First-principles data

Formula; Space group; System; Method; Calculated minimum vertical band gap [eV]; lab value
orthorhombic Al4P3Sb; Amm2; +2% uniaxial strain along [100]; PBEsol; 0.556; -
GaAl2N3; P-3m1; -; DSH; 6.149; GaAl2N3 (alloy, P63mc): band gap 4.87 eV (film, optical transmittance and reflectance)
CaWS4; I41/a; -; mBJ; 1.444; -
tetragonal Ag2BrI; P42cm; -; GW (G₀W₀@HSE06); 3.760; -
Ga2AlSb3; I-4m2; -; HSE06; 1.079; -
cubic CdCaRb2F6; Fm-3m; -; WC; 5.453; -
LaYTl2S4; P2/m; +2.4% biaxial strain in the (001) plane; PBEsol; 1.735; -
CdHg2Zn3Se6; P3m1; -; HSE06; 0.718; -
rhombohedral V2Mg3O8; R-3m; -; r²SCAN; 3.734; V2Mg3O8 (Cmce): optical gap 3.85 eV (fundamental absorption boundary, optical absorption)
tungstenite (WS2); P63/mmc; +2% uniaxial strain along [1-100], other dimensions held; HSE06+D3(BJ); 2.096; unstrained WS2 (P63/mmc): smallest direct gap 1.98 eV (300 K, A exciton transition energy, exciton binding not added)
cubic LiNa2Sb; F-43m; -; evGW0@r2SCAN; 2.165; -
monoclinic SnKHI2; P21/m; on the lattice of KSnFI2; r2SCAN+rVV10; 2.777; -